Calculations on Mg2ZnHg3Se3Te3 (space group Cm) with TASK yield a theoretical band gap of 1.2 eV.

With r²SCAN, we obtain for NiZrF6 (space group Fm-3m) (+0.75% biaxial strain in the (001) plane) a theoretical band gap of 3.3 eV.

Calculations on Ca2La2Rh (space group P4/mmm) with HSE yield a theoretical band gap of 0.0 eV.

Calculations on ordered Sc₀.₂₅Ga₀.₂₅Al₀.₅N (space group Cmmm, orthorhombic) (uniaxial strain ε = -0.75% along [100]) with optB88-vdW yield a theoretical band gap of 2.2 eV.

Calculations on ordered ZnSe₀.₇₅Te₀.₂₅ (space group Pmm2, orthorhombic) (+3.6% shear, axes [100] and [001]) with HSE yield a theoretical band gap of 2.2 eV.

With HSE, we obtain for Al₂InN₃ (space group P3m1, trigonal) (ε = +2% along [0001], all other strain components zero) a theoretical band gap of 2.1 eV.

In experiments on Zn0.6Mg0.4O (alloy, wurtzite, P63mc), the optical gap is 4.35 eV (film, 298 K, approximate, excitonic absorption edge, barrier layers, optical transmittance). With HSE, we obtain for Mg2Zn3O5 (space group R3m) a theoretical band gap of 3.1 eV.

Calculations on CaGeTa (space group P4/nmm, tetragonal) with HISS yield a theoretical band gap of 0.0 eV.

With HSE, we obtain for Cu₂NiSc₃ (space group P4/mmm, tetragonal) (at the lattice parameters of Sc₃NiZn₂) a theoretical band gap of 0.0 eV.

Calculations on Nb3CN2 (space group P-62m) with HSE yield a theoretical band gap of 0.0 eV.

Calculations on AgSeTl (space group P4/nmm, tetragonal) with DFT-LDA yield a theoretical band gap of 0.0 eV.

With HISS, we obtain for Ag₅Sr (space group F4̄3m, cubic) (under an applied pressure of 0.5 GPa) a theoretical band gap of 0.0 eV.

With r2SCAN+rVV10, we obtain for InNiSn (space group Imma, orthorhombic) a theoretical band gap of 0.0 eV.

With DD-RSH-CAM+SOC, we obtain for Br₂IIn (space group P6₃/mmc, hexagonal) a theoretical band gap of 2.6 eV.

With GGA-PBEsol, we obtain for BiIrS (space group Pca2₁, orthorhombic) (at the lattice parameters of IrSbS) a theoretical band gap of 0.4 eV.

Calculations on AuInGe2O6 (space group R3) with r2SCAN+rVV10 yield a theoretical band gap of 0.0 eV.

Calculations on Br₆InRb₂Sc (space group R3̄, rhombohedral) with GGA-PBEsol yield a theoretical band gap of 2.2 eV.

In the lab, unstrained Si2Zr (Cmcm) shows a band gap of 0 eV (metallic, no gap). Calculations on Si₂Zr (space group P6₄22, hexagonal) (at the lattice parameters of TaSi₂) with MS-PBEl yield a theoretical band gap of 0.0 eV.

Calculations on OTeZr (space group P4/nmm, tetragonal) with OFR2 yield a theoretical band gap of 0.7 eV.

With PBEsol+DMFT, we obtain for Al₃Co₄Fe (space group P4/mmm, tetragonal) (at the lattice parameters of FeCo₄Ga₃) a theoretical band gap of 0.0 eV.

With HSE, we obtain for BaScSe2F (space group P4/mmm) a theoretical band gap of 1.8 eV.

With SCAN+rVV10, we obtain for ScGaAlN3 (space group Imm2) (+0.75% uniaxial strain along [010]) a theoretical band gap of 2.1 eV.

In the lab, unstrained HgS (α (cinnabar, hexagonal), P3121) shows a band gap of 2.0 eV. Calculations on α-HgS (+1.6% biaxial strain parallel to (112̄0), zero out-of-plane strain) with r2SCAN+D4+SOC yield a theoretical band gap of 1.9 eV.

In the lab, unstrained MoP (P-6m2) shows a band gap of 0 eV (a metal, no gap). With HSE, we obtain for MoP (space group P6̄m2, hexagonal) (under biaxial strain of +0.5% in the (0001) plane) a theoretical band gap of 0.0 eV.